When NiSi (Pnma) is measured, the volume is 12.09 Å³/atom (diffraction).
Task: estimate the PET-MAD-S 1.6 (machine-learned potential) result for B20 NiSi.
Answer: volume 11 Å³ per atom

Task: estimate the SevenNet-l3i5 (machine-learned potential) result for rhombohedral BaFNSr (#160).
Answer: volume 22 Å³ per atom

Q: What does PET-MAD-S 1.6 (machine-learned potential) give for monoclinic Hg2PbSe6Zn3 (#8)?
A: The volume is 27 Å³ per atom.

Task: estimate the PET-MAD-S 1.6 (machine-learned potential) result for hexagonal AlNW2 (#194).
Answer: volume 13 Å³ per atom

Task: estimate the LDA result for tetragonal Au3Ir2Pt (#99).
Answer: volume 15 Å³ per atom

Task: estimate the PBEsol result for orthorhombic As4Ga2In3Sb (#44).
Answer: volume 27 Å³ per atom

Experimentally, TaS2 (P63/mmc) has a volume of 19.18 Å³/atom (diffraction).
Q: What does PBE+D3(BJ) give for 2H-TaS2 (P63/mmc)?
A: The volume is 18 Å³ per atom.

Task: estimate the RPBE+D4 result for Ga3SeS2 (C2/m).
Answer: volume 21 Å³ per atom

Q: What does PBEsol give for ScVNO (R3m) (remark: doubtful)?
A: The volume is 10 Å³ per atom.

Q: What does PET-OMat-S (machine-learned potential) give for orthorhombic HfIrSi2 (#31)?
A: The volume is 15 Å³ per atom.

Q: What does PBE give for cubic ordered GaAs0.25P0.75 (#215)?
A: The volume is 22 Å³ per atom.

Task: estimate the PBEsol result for rhombohedral GaInNSb (#160).
Answer: volume 21 Å³ per atom

Experiment gives PtSe2 (P-3m1) a volume of 20.18 Å³/atom (diffraction).
Task: estimate the LDA result for 1T-PtSe2 (P-3m1).
Answer: volume 19 Å³ per atom

Experimentally, ZrGeO4 (I41/a) has a volume of 10.41 Å³/atom (diffraction).
Task: estimate the PBEsol result for ZrGeO4 (I41/a).
Answer: volume 10 Å³ per atom

Task: estimate the PBEsol+D3 result for cubic AlP.
Answer: volume 20 Å³ per atom

Task: estimate the LDA result for cubic C3GeSi4 (#215).
Answer: volume 12 Å³ per atom

As measured, ZnS (F-43m) has a volume of 19.78 Å³/atom (diffraction).
Task: estimate the PBE result for zinc-blende ZnS (F-43m).
Answer: volume 20 Å³ per atom

Task: estimate the SevenNet-0+D3(BJ) (machine-learned potential) result for rhombohedral Ca2Ga3Ge3H3Sr (#146).
Answer: volume 18 Å³ per atom

Task: estimate the PBEsol result for triclinic Al3Ga4O12Sc (#1).
Answer: volume 10 Å³ per atom

In experiments on AlGeMn (P4/nmm), the volume is 15.15 Å³/atom (diffraction).
Task: estimate the PBEsol result for C38-type AlGeMn.
Answer: volume 14 Å³ per atom

Q: What does PET-OMAD-S (machine-learned potential) give for orthorhombic MoNbSi8Ti4W2 (#38)?
A: The volume is 15 Å³ per atom.

In experiments on HLi (Fm-3m), the volume is 8.16 Å³/atom (diffraction).
Q: What does r2SCAN give for NaCl-type HLi?
A: The volume is 8 Å³ per atom.

Q: What does PBEsol give for triclinic Al5As2Ga2InP6 (#1)?
A: The volume is 22 Å³ per atom.

Task: estimate the SevenNet-0 (machine-learned potential) result for monoclinic ordered Sn0.5Ge0.5O2 (#14).
Answer: volume 11 Å³ per atom